Formula; Symmetry; System; Theory; Result; expt.
Al1 B1 Ge1 O6 Sr1; R3̄; -; DFT-r2SCAN; formation energy per atom -2.7 eV per atom; -
F2 Fe1 O2 Sb1; C2/c; -; r²SCAN+U; B_0 70 GPa; -
(010)-oriented Ag5 Au5 Rb2 surface; Pmmm; another cut; DFT-r2SCAN; surface energy per unit area 0.7 J/m2; -
Li1 Mg1 Sn1; F4̄3m; -; r²SCAN+rVV10; V/N 25 Å^3/atom; -
(100)-oriented S5 Sc2 Zr1 surface; C2/m; -; DFT-r2SCAN; surface energy per unit area 0.2 J/m2; -
In4Se3; Pnma; -; DFT-HSE06; calculated bandgap energy 1.3 eV; In4Se3 (orthorhombic, Pnnm): band gap = 0.64 eV (direct)
Pd1 Se5; R3̄; -; DFT-HSE06; "calculated min. direct gap 1.98 eV; density ρ 3.98 g cm⁻³; E_compound − E_competing phases 56 meV per atom"; -
As1 Co8; I4/mmm; -; DFT-r2SCAN; "elastic shear modulus 71 GPa; Young modulus 186 GPa"; -
N6 Nb1 Ta3 Zr1; P6₃22; -; DFT-r2SCAN; V/N 11 Å^3/atom; -
Na₅(IO₃)₄F·2H₂O; I4; -; r²SCAN+rVV10; "elastic shear modulus 13 GPa; Young modulus 32 GPa"; -
LiCaAlF6; P-31c; -; DD-r²SCANH; E_g^dir − E_g (DD-r2SCANH) 0.05 eV; -
Fe1 Mn3 Ni6; C2/m; -; DFT-r2SCAN; total magnetic moment per atom 0.9 μB per atom; -
Ag3 S4 V1; P4̄3m; -; r²SCAN+rVV10; formation energy per atom -0.4 eV per atom; -
Ge3 I1 P1 Sn2; Fdd2; -; DFT-r2SCAN; B_0 51 GPa; -
ordered Ta₁.₂₅Nb₀.₇₅O₃; R3; temperature: 300, grain: 50; DFT-r2SCAN; "lattice thermal conductivity along the most conductive direction at room temperature (BTE, r2SCAN) 14.36 W/m·K; isotropic average of the lattice thermal conductivity tensor at room temperature without isotopic disorder (phonon Boltzmann equation, r2SCAN meta-GGA) 12.96 W/m·K; four-phonon contribution to the total scattering rate of heat-carrying phonons at room temperature (BTE, r2SCAN) 1.6 %; Λ_50 at room temperature (phonon BTE, r2SCAN) 147.6 nm; κ_L along a at room temperature (BTE, r2SCAN) 12.25 W/m·K; phonon thermal conductivity along b at room temperature from r²SCAN Boltzmann transport calculations 12.25 W/m·K"; -
(310)-oriented Dy2 Li1 Rh1 surface; Fm3̄m; -; DFT-PBEsol; surface energy per unit area 1.1 J/m2; -
(100)-oriented As2 In1 K1 Zn1 surface; Pnma; -; r²SCAN+rVV10; surface energy per unit area 0.6 J/m2; -
(012)-oriented Cs2 Ge1 Mg1 Te4 surface; Fddd; -; r²SCAN+rVV10; surface energy per unit area 0.2 J/m2; -
Cu2 Dy1 Si2; P4/nmm; -; DFT-r2SCAN; formation energy per atom -0.6 eV per atom; -
mercurous tungstate; C2/c; -; r²SCAN with independent particles and HSE06's gap, at 589 nm; "refractive-index anisotropy Δn at 589 nm (when below the direct energy gap) 0.539; index of refraction at λ = 589 nm (if hν is below the direct bandgap) 2.47"; -
Rh5 S8 Tl1; P1̄; temperature: 300; Boltzmann equation in r²SCAN; "mean κ_lat at room temperature obtained by solving the phonon Boltzmann equation with r2SCAN force constants 2.04 W/m·K; lattice thermal conductivity along the least conductive direction at room temperature (BTE, r2SCAN) 1.03 W/m·K; max-to-min anisotropy ratio of the phonon thermal conductivity at room temperature from r²SCAN BTE calculations 3.77; r2SCAN Boltzmann-equation mean phonon linewidth relative to frequency at room temperature 2.04 %; relative coherence contribution to the lattice thermal conductivity at room temperature (BTE, r2SCAN) 13.22 %"; -
NaCa2Ga2N2F; Cmcm; -; DFT-r2SCAN; ρ_el-ph (T = 300 K, lowest-resistivity direction) 15.84 μΩ cm; -
C4 Ta4 W1; I4/m; -; DFT-r2SCAN; formation energy per atom -0.6 eV per atom; -
tellurium dioxide; I4₁/amd; wavelength: 193; HSE06 with independent particles; "absorption coefficient α at λ = 193 nm from the HSE06 band structure 107.11 per μm; electronic dielectric constant ε_∞ (HSE06, IPA) 9.48"; TeO2 (alpha, tetragonal paratellurite, P41212): electronic permittivity = 5.38 (single crystal, along c, 300 K, FT-IR reflectance)